mBEEF predicts that Cu2InAlS2Se2 (space group C2) has a theoretical widest band gap in the vicinity of the Fermi level of 1.036 eV and a theoretical energy gap between occupied and unoccupied states of 1.036 eV.
MACE-MPA-0 (machine-learned potential) gives MgYNi2Si2 (space group P-3m1) a bulk modulus K of 104 GPa.
r²SCAN+D4 gives Se substituting for I in Rb3OI (space group Pm-3m) (1 in 8) a substitutional energy of 0.91 eV.
HSE12 gives TaMo3 (space group P4/mmm) a DOS within ~0.4 eV of EF of 0.360 states/eV per atom.
DFT (PBEsol) gives the (100) facet of InCu3Au4Sn4 (space group C2/m) (6.6 Å thick film) (remark: doubtful) a DOS within ~0.2 eV of EF of 0.404 states/eV per atom.
DFT (r2SCAN) predicts that V3MoRu12 (space group Imm2) has a Debye temperature from elastic constants of 477.2 K.
WC gives Al5PAs4 (space group Imm2) a mh* (harmonic average over directions) of 0.304 m₀.
DFT (PBEsol) predicts that FeCoMn4 (space group P21/m) (remark: doubtful) has an average bond length from Fe to its 12 closest atoms of 2.452 Å.
DFT (r2SCAN) predicts that HfZr2Ni4Ge2Si2 (space group Immm) has a ρ_calc of 8.335 g/cc, a nearest-neighbor distance averaged over all atoms of 2.466 Å, a length of lattice vector a of 3.867 Å, a b-axis lattice constant of 6.410 Å, a unit cell dimension c of 12.81 Å and an average bond length from Zr to its 6 closest atoms of 2.789 Å.
MEAM (force field) predicts that the (001) facet of FePt2 (space group I41/amd) (11.5 Å thick film) has a surface energy σ of 2.69 J/m^2.
hybrid DFT (HSE06) predicts that the (11-20) facet of InGa4PAs4 (space group R3m) (4.0 Å thick film) has a surface energy σ of 0.48 J/m^2.
r²SCAN-L gives a neutral Hf antisite on the Mo site (Hf_{Mo}) in HfMoSb (space group I4/mmm) (30-atom cell, μi = μi(pure element)) (remark: doubtful: it includes the strain energy of another functional's geometry) a formation energy E_f of 0.44 eV.
SevenNet-l3i5 (machine-learned potential) gives CaH2 (space group Fm-3m) a V/N of 13.3 A^3/atom. When CaH2 (Pnma) is measured, the volume is 12.23 Å³/atom (293 K, diffraction).
DFT (r2SCAN) predicts that La2Ir3CoSi4 (space group P-4m2) has a DOS within ~0.4 eV of EF of 0.450 states/eV per atom.
WC predicts that a slab model of the (10-10) surface of Ca3Mg3In2Ga (~14 Å thick, indexed on the ordered crystal's axes, outermost Ca replaced by Ba) has a theoretical band gap of 0.00 eV.
rVV10 gives a neutral As vacancy in AsOF (space group P21) (36-atom cell) an average outward displacement of the defect's nearest neighbors of 0.061 Å and a maximum host-atom displacement of 1.393 Å.
r²SCAN+D3(BJ)-ATM gives the (11-20) facet of AgAl6 (space group R-3m) (7.2 Å thick film) an electron work function of 4.09 eV.
MS-PBEl gives the (110) facet of Ti2NbIn (space group Fm-3m) (9.2 Å thick film) an electron work function of 4.22 eV.
DFT (PBEsol) predicts that a neutral H interstitial in SrMnTeO6 (space group P312) (27-atom cell, from the pure elements) has a formation energy E_f of 0.03 eV.
DFT (PBEsol) gives ScTaAu8 (space group P4/m) a theoretical band gap of 0.00 eV.
DFT (r2SCAN) predicts that TiSiGe (space group P2/c) has a V/N of 14.9 A^3/atom.
hybrid DFT (HSE06) gives the (001) surface of Pd8AuSn2 (space group Immm) (12.0 Å film) an electron work function of 4.77 eV.
DFT (r2SCAN) predicts that a neutral Pt antisite on the Si site (Pt_{Si}) (4-fold site) in Sr2Pt4NiSi3 (space group P-4m2) (30-atom cell, μi = μi(pure element)) has a formation energy E_f of 0.48 eV.
HISS predicts that MgVI4 (space group P2/m) has a theoretical band gap of 4.42 eV.